[r²SCAN] MgSc2HfN4 [P2/m], [100] axis strained uniaxially by +3%: lattice constant a = 5.626 Å, b lattice parameter = 3.165 Å, unit-cell parameter c = 5.482 Å, calculated density = 6.313 g/cm3, nearest-neighbor distance averaged over all atoms = 2.235 Å, shortest center-to-vertex distance in the Sc coordination polyhedron = 2.226 Å
[r²SCAN] ordered Cs0.5Rb0.5BrF [I4mm], under an applied pressure of 1 GPa: lattice constant a = 4.104 Å, unit-cell parameter c = 19.74 Å, calculated density = 4.158 g/cm3, nearest-neighbor distance averaged over all atoms = 2.558 Å, shortest center-to-vertex distance in the Br coordination polyhedron = 2.350 Å, longest center-to-vertex distance in the Br coordination polyhedron = 2.649 Å
[r²SCAN] LaNiGa3 [I4mm]: lattice constant a = 4.282 Å, unit-cell parameter c = 10.22 Å, calculated density = 7.210 g/cm3, nearest-neighbor distance averaged over all atoms = 2.538 Å
[HSE06] ordered Mg0.4Cd0.4Hg0.2Se0.2Te0.8 [Cm], (010) plane strained biaxially by -1%: lattice constant a = 23.44 Å, b lattice parameter = 4.605 Å, unit-cell parameter c = 6.343 Å, calculated density = 5.356 g/cm3, nearest-neighbor distance averaged over all atoms = 2.722 Å, shortest center-to-vertex distance in the Mg coordination polyhedron = 2.562 Å
[GGA-PBEsol] hcp indium metal [P63/mmc]: lattice constant a = 3.307 Å, unit-cell parameter c = 5.426 Å, calculated density = 7.420 g/cm3, nearest-neighbor distance averaged over all atoms = 3.307 Å, average distance between In and its 12 nearest neighbours = 3.312 Å; vs experimental value: In (A6, I4/mmm): density = 7.31 g/cm³ (298 K)
[HSE06] stannite AZTS, (110) plane strained biaxially by +1%: lattice constant a = 5.521 Å, unit-cell parameter c = 12.34 Å, calculated density = 4.664 g/cm3, nearest-neighbor distance averaged over all atoms = 2.433 Å, shortest center-to-vertex distance in the Ag coordination polyhedron = 2.577 Å, longest center-to-vertex distance in the Ag coordination polyhedron = 2.584 Å; vs experimental value: unstrained Ag2ZnSnS4 (pirquitasite, I-4): density = 4.822 g/cm³ (X-ray density, natural mineral); unstrained Ag2ZnSnS4 (pirquitasite, stannite type, I-42m): a = 5.786, c = 10.829 Å
[r²SCAN] Zr2PdNiZn2In2 [P-4m2]: lattice constant a = 4.576 Å, unit-cell parameter c = 6.533 Å, calculated density = 8.594 g/cm3, nearest-neighbor distance averaged over all atoms = 2.792 Å
[r²SCAN] LaPdZnGe2 [I-4m2], (110) plane strained biaxially by +2%: lattice constant a = 4.273 Å, unit-cell parameter c = 10.84 Å, calculated density = 7.657 g/cm3, nearest-neighbor distance averaged over all atoms = 2.701 Å, shortest center-to-vertex distance in the La coordination polyhedron = 3.231 Å, longest center-to-vertex distance in the La coordination polyhedron = 3.451 Å
[r²SCAN] Na2YScSeS3 [Pm]: lattice constant a = 6.776 Å, b lattice parameter = 3.912 Å, unit-cell parameter c = 7.056 Å, calculated density = 3.333 g/cm3, nearest-neighbor distance averaged over all atoms = 2.715 Å, lattice angle β of the conventional cell = 109.0 degrees
[r²SCAN] B7P2As3Sb2 [R3m]: lattice constant a = 3.433 Å, unit-cell parameter c = 58.98 Å, calculated density = 5.014 g/cm3, nearest-neighbor distance averaged over all atoms = 2.047 Å, shortest center-to-vertex distance in the Sb coordination polyhedron = 2.161 Å, longest center-to-vertex distance in the Sb coordination polyhedron = 2.289 Å
[r²SCAN] Y3InS6 [R3]: lattice constant a = 6.831 Å, unit-cell parameter c = 18.29 Å, calculated density = 3.868 g/cm3, nearest-neighbor distance averaged over all atoms = 2.654 Å
[r²SCAN] Sr2CN2Cl2 [C2/m]: lattice constant a = 9.666 Å, b lattice parameter = 4.269 Å, unit-cell parameter c = 7.277 Å, calculated density = 3.196 g/cm3, nearest-neighbor distance averaged over all atoms = 2.136 Å, lattice angle β of the conventional cell = 98.02 degrees; vs experimental value: a = 9.623, b = 4.251, c = 7.25 Å (single crystal, single-crystal structure determination, on the paper's own axes)